Nb$_{5}$V$_{2}$ in I4/mmm; r²SCAN; elastic constant (C11): 214 GPa; elastic constant (C12): 120 GPa; elastic constant (C13): 103 GPa; elastic constant (C33): 236 GPa; elastic constant (C44): 20.8 GPa; elastic constant (C66): 25.2 GPa
Gd2Si2O7 in P-1; r²SCAN; elastic constant (C45): 10.0 GPa; elastic constant (C46): 5.2 GPa; elastic constant (C56): -2.9 GPa
aluminum in Fm$\bar{3}$m; r²SCAN; elastic constant (C11): 144 GPa; elastic constant (C12): 68.1 GPa; elastic constant (C44): 47.4 GPa; vs measured: C11 = 107 GPa (single crystal, 300 K), C12 = 60.41 GPa (single crystal, 300 K), C44 = 28.5 GPa (fcc)
CdZn$_{4}$Se$_{4}$S in Imm2; r²SCAN; elastic constant (C44): 37.8 GPa; elastic constant (C55): 37.0 GPa; elastic constant (C66): 16.3 GPa
CuNbSe$_{2}$ in P6$_{3}$mc; r²SCAN; elastic constant (C11): 156 GPa; elastic constant (C12): 58.0 GPa; elastic constant (C13): 81.2 GPa; elastic constant (C33): 230 GPa; elastic constant (C44): 44.4 GPa
SrBiMnSbO$_{6}$ in Pc; r2SCAN+U; elastic constant (C44): 69.8 GPa; elastic constant (C55): 67.1 GPa; elastic constant (C66): 44.3 GPa; elastic constant (C15): 6.2 GPa; elastic constant (C25): 3.4 GPa; elastic constant (C35): 7.7 GPa
SrPdAs$_{2}$ in Cmcm; r²SCAN; elastic constant (C11): 103 GPa; elastic constant (C12): 53.0 GPa; elastic constant (C13): 52.8 GPa; elastic constant (C22): 131 GPa; elastic constant (C23): 64.8 GPa; elastic constant (C33): 120 GPa
Pd$_{2}$Ag$_{2}$Ga$_{7}$ in C2/m; r²SCAN; elastic constant (C44): 20.2 GPa; elastic constant (C55): 30.1 GPa; elastic constant (C66): 39.6 GPa; elastic constant (C15): 15.6 GPa; elastic constant (C25): -9.3 GPa; elastic constant (C35): 8.2 GPa
Mg$_{2}$Pt$_{2}$Sn in Immm; r²SCAN; elastic constant (C44): 10.6 GPa; elastic constant (C55): 27.5 GPa; elastic constant (C66): 40.8 GPa
Cu6OF11 in P1; r²SCAN; elastic constant (C44): 85.2 GPa; elastic constant (C55): 36.5 GPa; elastic constant (C66): 34.5 GPa; elastic constant (C14): 1.8 GPa; elastic constant (C15): 2.0 GPa; elastic constant (C16): -15.1 GPa
Mg(VO)2(PO4)2 in C2/m; r2SCAN+U; elastic constant (C11): 210 GPa; elastic constant (C12): 97.0 GPa; elastic constant (C13): 29.3 GPa; elastic constant (C22): 222 GPa; elastic constant (C23): 35.9 GPa; elastic constant (C33): 61.5 GPa
MnTe$_{2}$S$_{6}$ in C2/m; r2SCAN+rVV10; elastic constant (C11): 29.1 GPa; elastic constant (C12): 10.8 GPa; elastic constant (C13): 14.6 GPa; elastic constant (C22): 107 GPa; elastic constant (C23): 25.0 GPa; elastic constant (C33): 63.6 GPa
LiMnO(PO$_{4}$) in P$\bar{1}$; r2SCAN+U; elastic constant (C11): 226 GPa; elastic constant (C12): 60.8 GPa; elastic constant (C13): 60.8 GPa; elastic constant (C22): 230 GPa; elastic constant (C23): 77.7 GPa; elastic constant (C33): 251 GPa
Ta4MoC4 in I4/m; r²SCAN; elastic constant (C11): 572 GPa; elastic constant (C12): 172 GPa; elastic constant (C13): 113 GPa; elastic constant (C33): 690 GPa; elastic constant (C44): 158 GPa; elastic constant (C66): 207 GPa
ZrPtZn$_{3}$ in P2$_{1}$/m; r²SCAN; elastic constant (C46): 16.5 GPa
Hf$_{2}$Cr$_{4}$Al$_{3}$C$_{3}$ in C2/c; r²SCAN; elastic constant (C11): 333 GPa; elastic constant (C12): 51.1 GPa; elastic constant (C13): 67.5 GPa; elastic constant (C22): 337 GPa; elastic constant (C23): 70.1 GPa; elastic constant (C33): 314 GPa